## PtPbF6 (space group R-3)
HSE12s results
remark: doubtful: it relaxed to a cell whose proportions differ from the given one's by over 8%
V/N: 18.3 Å³/atom

## BaSr2O3 (space group Immm)
HSE06 results
V/N: 18.5 Å³/atom

## Z phase (TaCrN), -1.5% biaxial strain in the (001) plane
r2SCAN+rVV10 results
V/N: 10.8 Å³/atom

## HgCd3STe3 (space group R3m)
r2SCAN results
V/N: 32.7 Å³/atom

## MgLaAuGa (space group F-43m)
SCAN results
V/N: 22.4 Å³/atom

## Sn2Pb3Si3 (space group Amm2)
MACE-MPA-0 (machine-learned potential) results
V/N: 31.4 Å³/atom

## CuPt-ordered Ga2AsP (space group R3m)
LDA results
V/N: 20.9 Å³/atom

## Hf2TiSe6 (space group P-3m1)
HSE06+D3(BJ) results
V/N: 22.6 Å³/atom

## NaH2N (space group P-421m), -1.5% biaxial strain in the (001) plane
HSE06+D3 results
V/N: 9.4 Å³/atom
experimental value: unstrained NaH2N (Fddd): volume = 11.79 Å³/atom (diffraction)

## Si4CGe3 (space group P3m1)
r2SCAN+rVV10 results
V/N: 18.4 Å³/atom

## VWAuPt (space group Pmmm)
HSE06 results
V/N: 15.0 Å³/atom

## Hf2Mo (space group I4/mmm)
PET-OMAD-S (machine-learned potential) results
V/N: 19.3 Å³/atom